| Compound | Symmetry | System | Functional | Remark | Result | experiment |
|---|---|---|---|---|---|---|
| Ti4ZnInN2 | P-6m2 | -2% axial strain in the [1-100] direction | PET-MAD-S 1.6 (machine-learned potential) | - | lowest optical phonon frequency at Γ (imaginary shown as negative) 77.68 cm-1 | - |
| TaVCu6Zn4 | I4/mmm | under 15 GPa | AM05 | - | density of electronic states g(E) within roughly 0.4 eV on either side of the Fermi level 0.459 states/eV per atom | - |
| VWB4 | Immm | - | HSE06 | - | density of electronic states g(E) within roughly 0.2 eV on either side of the Fermi level 0.309 states/eV per atom | - |
| NaAgYInI6 | R3 | - | PBEsol | without LO-TO splitting | highest-frequency Γ mode without LO–TO splitting 160 cm-1 | - |
| Zr2TiAl | Fm-3m | - | SCAN+rVV10 | - | net spin moment 0.61 μB/atom | - |
| Ag2ZnPbTe4 | I-42m | under 3 GPa | optPBE-vdW | - | density of electronic states g(E) within roughly 0.2 eV on either side of the Fermi level 0.370 states/eV per atom | - |
| ZrNi2P2 | I4/mmm | ε_biax = -0.5% in the (100) plane | MS-B86bl | - | density of electronic states g(E) within roughly 0.2 eV on either side of the Fermi level 0.316 states/eV per atom; E_strain 0.720 meV/atom; mean in-plane stress (negative in compression) -1.838 GPa | - |
| silicon dioxide | P2_1/c | ε_biax = -2.4% in the (001) plane | rev-vdW-DF2 | - | calculated smallest direct gap 5.554 eV | unstrained SiO2 (P42/mnm): optical gap = 8.75 eV (single crystal, 290 K, optical absorption threshold) |
| NbRu | Cmmm | - | r2SCAN | - | average volume per atom 15.8 Å3/atom | NbRu (P4/mmm): volume = 15.88 Å³/atom (diffraction) |
| CaIrCoSi2 | I-4m2 | - | HSE06 | without LO-TO splitting | highest-frequency Γ mode without LO–TO splitting 428 cm-1 | - |
| YGaN2 | P2/m | - | r2SCAN | - | average volume per atom 12.2 Å3/atom | - |
| TeSe2 | C2/m | - | LDA | - | calculated smallest direct gap 0.764 eV | - |
| Sc5In3N8 | Pmmm | - | PBEsol | doubtful | hole effective mass (harmonic mean over directions) 0.478 m0 | - |
| aluminum orthovanadate | F-43m | ε_biax = +1% in the (001) plane | LDA | - | average volume per atom 20.7 Å3/atom | - |
| Sc3InYN5 | Imm2 | - | r2SCAN | - | hole effective mass (harmonic mean over directions) 0.463 m0 | - |
| AgCu2Al | I-4m2 | - | HSE06 | doubtful: it includes the strain energy of another functional's geometry | heat of formation -0.09 eV atom⁻¹ | - |
| Mg3ZnO4 | P3m1 | -2% axial strain in the [0001] direction | r2SCAN | - | average volume per atom 11.7 Å3/atom | - |
| BaSrCu4O4 | I-4m2 | - | r2SCAN | - | maximum phonon frequency at Γ (simulation cell) 601.4 cm-1; ΔE_mix vs. I41/amd BaCu2O2 and I41/amd SrCu2O2 8.587 meV/atom | - |
| AgCuF6 | P312 | - | PBEsol | - | heat of formation -1.17 eV atom⁻¹ | - |
| YSc3 | P6_3/mmc | - | optB88-vdW | - | density of electronic states g(E) within roughly 0.2 eV on either side of the Fermi level 1.998 states/eV per atom | - |
| Li2CdSiSe2STe | Cm | - | LDA | doubtful: it includes the strain energy of another functional's geometry | ΔE_mix vs. Cm Li2CdSiSe3Te and Cm Li2CdSiS3Te -3.921 meV/atom | - |
| AlSbSiSe | P3m1 | - | r2SCAN+D3(BJ) | doubtful: two programs disagree under rev-vdW-DF2 | c 8.217 angstrom | - |
| Sc2ZnO4 | R3m | - | PET-OMat-S (machine-learned potential) | - | compression modulus 149 GPa | - |
| MnFe2Al3 | P4/mmm | - | PET-OMat-S (machine-learned potential) | - | average volume per atom 12.2 Å3/atom | - |
| CsRb3K2As2 | P3m1 | at 1 GPa | HSE06 | - | calculated smallest direct gap 0.775 eV | - |
| NbIr2 | I4/mmm | - | BLYP | - | lowest optical phonon frequency at Γ (imaginary shown as negative) 42.10 cm-1 | - |
| Y2Sc2AlN5 | Immm | - | PBEsol | - | average volume per atom 12.1 Å3/atom | - |
| Zr2CTe | P6_3/mmc | - | r2SCAN | - | crystallographic density D_x 7.330 g/cm³; mean NN distance 2.519 angstrom; a 3.562 angstrom; c 13.28 angstrom; average nearest-neighbor distance at the 6-coordinate C site 2.369 angstrom | - |
| antiperovskite Sc3InN | - | - | PET-MAD-S 1.6 (machine-learned potential) | without LO-TO splitting | highest-frequency Γ mode without LO–TO splitting 450 cm-1 | - |
| CdHgZn2S4 | Cm | -1.5% axial strain in the [010] direction | Stillinger-Weber (force field) | - | E_strain 1.532 meV/atom; uniaxial stress σ (positive in tension) -1.411 GPa | - |
| TaNbGe | Fmmm | - | PBEsol+DMFT | - | max. long-lived d moment (PM state) 0.081 Bohr magnetons; largest instantaneous d-shell moment m_inst 1.731 Bohr magnetons; mass enhancement m*/m 1.058 | - |
| thallium(I) hexafluoroantimonate | C2/m | - | PBEsol | - | a 8.298 angstrom; b-axis lattice constant 7.026 angstrom; c 5.819 angstrom; crystallographic density D_x 4.701 g/cm³; mean NN distance 2.020 angstrom; β (conventional cell) 113.6 deg | - |